DFT results

- orthorhombic Co1 Cu1 Ni1 S4 (Imma), Cu(Ni)[0] center, 28-atom cell: LDA D(E) averaged from about 0.4 eV below to about 0.4 eV above E_F 0.551 states/eV per atom
- chalcopyrite AgAlSe2 (I-42d), Ti substituting for Al, 1 in 10: HSE06 computed E_LUMO − E_HOMO 1.990 eV, net spin magnetic moment per cell 1 μB, largest local magnetic moment (spin contribution) 0.897 μB
- Ir4Al, (100) film, about 9 Å thick ({310} on the underlying cubic axes), with Co for the outermost Ir: HSE12s (remark: doubtful) E_vac − E_F 4.50 eV
- orthorhombic Ag1 Al8 Ir2 Ni2 Pt3 (Amm2): r2SCAN mass density 10.65 g/cc, mean distance to the closest neighbouring atom 2.542 Å, cell length a 5.883 Å, cell parameter along the b axis 5.874 Å, unit cell dimension c 12.73 Å, mean Pt–neighbor distance (12 nearest neighbors) 2.729 Å
- cubic Hf1 Ir4 Zr1 (F-43m): LDA D(E) averaged from about 0.4 eV below to about 0.4 eV above E_F 0.911 states/eV per atom
- orthorhombic O7 Sc3 V1 (C222_1), Mo(V) center, 1 in 4: MN15 computed E_LUMO − E_HOMO 3.275 eV, net spin magnetic moment per cell 1 μB, largest local magnetic moment (spin contribution) 0.896 μB
- triclinic Ag1 Al8 Au4 Pt3 (P1): PBEsol (remark: doubtful: it relaxed to a cell whose proportions differ from the given one's by over 8%) enthalpy of formation -0.60 eV per atom
- monoclinic Mo1 Ta1 W4 (P2_1/m), Zr(Ta) center, 1 in 4: r2SCAN substitution energy 0.67 eV
- BaCaZn (P4/mmm), (110) surface, 10.9 Å film: LDA D(E) averaged from about 0.2 eV below to about 0.2 eV above E_F 0.969 states/eV per atom
- tetragonal Ba1 La1 Mn2 S5 (P4/mmm), V(S)[0] center (site 1 of 2), 36-atom cell, from the pure elements: PBEsol (remark: not the ground state; doubtful) formation enthalpy 2.05 eV
- rhombohedral Mg1 Se1 Te1 Zn1 (R3m), Bi(Se) center, 1 in 16: r2SCAN net spin magnetic moment per cell 1 μB, largest local magnetic moment (spin contribution) 0.274 μB
- (010)-oriented monoclinic Mn3 Na1 O6 surface (C2/m), 8.4 Å film: MACE-MPA-0 (machine-learned potential) specific surface energy 1.11 J m-2
- trigonal In4 S1 Se3 (P3m1): rev-vdW-DF2 B_0 26 GPa
- RbSn2Br5 (I4/mcm): N12-SX computed energy gap 3.24 eV [observed: optical gap = 3.2 eV (powder, optical spectroscopy)]
- Cs4Au2AsBi (Amm2), Ge substituting for Bi, 1 in 4: r²SCAN+D3(BJ)-ATM (remark: doubtful: it includes the strain energy of another functional's geometry) substitution energy 1.09 eV
- MnPd2Ga (I4/mmm), (100) surface, 4.0 Å film: r2SCAN E_vac − E_F 4.29 eV
- chalcopyrite copper indium diselenide (I-42d), Gd(In) center, 1 in 8: r2SCAN computed largest gap near E_F 0.209 eV, computed E_LUMO − E_HOMO 0.209 eV [observed: undoped CuInSe2 (chalcopyrite, I-42d): band gap = 1.04 eV (300 K)]
- trigonal Al1 Pd4 Zn1 Zr2 (P-3m1), Fe(Pd) center (next to 4 Pd, 3 Zn and 4 Zr), 1 in 16: HSE06 substitution energy 3.11 eV
- CrAs2 (Cmc21), (010) surface, 11.3 Å film: BLYP+U E_vac − E_F 4.87 eV
- (001)-oriented orthorhombic Mn1 Ni5 Zn6 surface (Immm), 5.6 Å film: HISS total magnetic moment per atom 0.35 μB/atom
- monoclinic O3 Sr1 V1 (P2_1/m), Bi(V) center, 1 in 6: HSE06 (remark: doubtful) computed largest gap near E_F 1.950 eV
- Sc4ZrZn (P4/mmm), (110) surface, 6.8 Å film: HSE06 computed energy gap 0.00 eV
- (010)-oriented orthorhombic Ag2 S1 Se2 Sn1 surface (Cmc2_1), 10.9 Å film: PET-MAD-S 1.6 (machine-learned potential) specific surface energy 0.25 J m-2
- trigonal Bi1 F6 Fr2 (P-3m1): r²SCAN-L (remark: doubtful: the average over energy may be far from the value at the Fermi level itself, and can even change the other way) D(E) averaged from about 0.2 eV below to about 0.2 eV above E_F 0.584 states/eV per atom
- (100)-oriented monoclinic S5 Sc5 Se1 surface (C2/m), 5.5 Å film: r2SCAN E_vac − E_F 3.42 eV
- orthorhombic Ge2 Si4 Sn1 (Imm2), Si(Ge)[0] center (next to 2 Ge and 2 Sn), 28-atom cell: r2SCAN average outward breathing displacement of the defect's nearest neighbours -0.034 Å, maximum host-atom displacement 0.035 Å
- (101)-oriented tetragonal At4 Au2 Zn1 surface (I-42m), 17.1 Å film: HSE06 electron affinity 4.01 eV
- Ta6W5Ru (Immm), (001) surface, 20.3 Å film: HSE06 (remark: doubtful) D(E) averaged from about 0.2 eV below to about 0.2 eV above E_F 0.514 states/eV per atom
- Ca2PtPd (Fm-3m), (110) surface, 9.7 Å film: HSEsol E_vac − E_F 3.07 eV
- HfZrTi6Mn4 (I4/mmm): PET-OMat-S (machine-learned potential) G_VRH 37.71 GPa, isotropic Young's modulus in the Voigt–Reuss–Hill (VRH) scheme 102.7 GPa, highest Gamma-point phonon wavenumber of the calculated cell 310.5 1/cm, excess enthalpy over a mechanical mixture of P4/mmm ZrTi3Mn2 and P4/mmm HfTi3Mn2 0.346 meV/atom, Poisson's ratio (Voigt–Reuss–Hill average) 0.362, longitudinal sound velocity v_l (polycrystalline) 5.005 km/s
- monoclinic S3 Se1 Zn4 (Cm): PBEsol mean atomic volume 20.0 Å³ per atom
- (100)-oriented tetragonal Mg2 Rh1 Zr1 surface (I4/mmm), 10.7 Å film: LDA computed energy gap 0.00 eV